crystal; space group; theory; atomic volume [Å³/atom]; expt.
Sc2Zr2Tl2C3; R-3m, rhombohedral; r²SCAN; 17.2; -
CuMg2InTe4; I-42m, tetragonal; r²SCAN; 32.1; -
BaHfN2; P4/nmm; r²SCAN+rVV10; 17.8; -
C54 niobium disilicide; Fddd, orthorhombic; r²SCAN; 14.7; NbSi2 (P6222): volume = 14.60 Å³/atom (diffraction)